Calculated properties

compound & space group & case & method & remark & volume [Å³/atom] & measured \\
\hline
CoAl3 & Pm-3m, cubic & ε_[111] = +1.2%, uniaxial & LDA & - & 13.0 & - \\
Ge4SSe2Te & Pm & -2% uniaxial strain along [100] & rev-vdW-DF2 & - & 24.1 & - \\
wurtzite CdTe & P6_3mc, hexagonal & +1% biaxial strain parallel to (0001) & Stillinger-Weber (force field) & - & 34.4 & unstrained CdTe (F-43m): volume = 34.01 Å³/atom (diffraction) \\
InB2N3 & P-6m2, hexagonal & - & rev-vdW-DF2 & - & 12.7 & - \\
Cd2HgS2Se & P3m1, trigonal & - & vdW-DF & - & 29.1 & - \\
GaAlAsSb & R3m & at 2 GPa & PET-MAD-S 1.6 (machine-learned potential) & - & 25.0 & - \\
TiNb2TaC4 & P2/m, monoclinic & +1.2% biaxial strain parallel to (100) & PBE & - & 11.2 & - \\
rock-salt SnSe & Fm-3m, cubic & - & r2SCAN+SOC & - & 27.1 & volume = 27.27 Å³/atom (diffraction) \\
rock-salt TiC & Fm-3m, cubic & 7.5 GPa & MACE-MPA-0 (machine-learned potential) & - & 9.9 & TiC (Fm-3m) at ambient pressure: volume = 10.13 Å³/atom (diffraction) \\
PdNi & Fd-3m, cubic & - & SevenNet-l3i5 (machine-learned potential) & - & 13.4 & - \\
Ir2Cu3Al3 & P-6m2, hexagonal & 2 GPa & PBE & - & 14.7 & - \\
Sn2SiC & Cm, monoclinic & - & r²SCAN & - & 20.8 & - \\
Sr2GeMnO6 & P-3m1 & at 6 GPa & PBEsol & not the ground state & 11.7 & - \\
cubic ZrN & - & - & LDA & - & 11.6 & volume = 11.99 Å³/atom (diffraction) \\
tetragonal perovskite SrRuO3 & I4/mcm, tetragonal & +1% biaxial strain parallel to (110) & MACE-MPA-0 (machine-learned potential) & - & 12.7 & unstrained SrRuO3 (Pnma): volume = 12.08 Å³/atom (diffraction) \\
BaMg4Si3 & P4/mmm, tetragonal & - & PBE & - & 23.0 & volume = 22.90 Å³/atom (293 K, diffraction) \\